Computed values

We ran PBEsol on Mn₃N (space group P6̄m2) and found that its lattice parameter a is 2.555 angstrom, its c is 6.329 angstrom, its mass density is 8.303 g/cm³ and its mean nearest-neighbor separation is 2.052 angstrom.
We ran r2SCAN+D3(BJ) on 1T-SnSe2 (space group P-3m1) and found that its lattice parameter a is 3.826 angstrom, its c is 6.222 angstrom, its mass density is 5.824 g/cm³, its mean nearest-neighbor separation is 2.713 angstrom and its shortest interatomic distance involving Sn is 2.713 angstrom. Experiment gives it a = 3.81, c = 6.14 Å (single crystal) and a density of 6.01 g/cm³ (trigonal).
We ran r2SCAN on huanzalaite (WMgO₄) (-0.8% biaxial strain in the (001) plane) and found that its lattice parameter a is 4.647 angstrom, its unit-cell edge length b is 5.641 angstrom, its c is 4.949 angstrom, its mass density is 6.966 g/cm³, its mean nearest-neighbor separation is 1.869 angstrom and its shortest Mg nearest-neighbour distance is 2.043 angstrom. In the lab, WMgO4 (P2/c) shows a = 4.689, b = 5.675, c = 4.929 Å (on the paper's own axes). In the lab, unstrained WMgO4 (P2/c) shows a density of 6841 kg/m³.
When Ba2ZrTiO6 (space group Fm-3m) (+0.75% uniaxial strain along [111]) is calculated with r2SCAN, the lattice parameter a is 8.201 angstrom, the mass density is 6.138 g/cm³, the mean nearest-neighbor separation is 2.183 angstrom, the shortest Zr nearest-neighbour distance is 2.110 angstrom, the longest center-to-vertex distance in the Zr coordination polyhedron is 2.110 angstrom and the average strain perpendicular to the loading direction is -0.179 %.